How well do first-principles methods describe K2SbF5 (P21/c)?

Volume: calculated: r2SCAN meta-GGA 17.25 Å³/atom | lab: 17.16 Å³/atom (diffraction); 17.11 Å³/atom (diffraction)